Q: What does DFT (PBE) give for tantalum pentoxide (Ta2O5) (Pmmn) (-1% (010) biaxial strain)?
A: The mean atomic volume is 14.0 A^3/atom.
In experiments on unstrained Ta2O5 (Pmmm), the volume is 12.73 Å³/atom (diffraction).

Task: estimate the DFT (PBEsol) result for Pb7C4Ge3 (R3m) (under an applied pressure of 3 GPa).
Answer: mean atomic volume 21.8 A^3/atom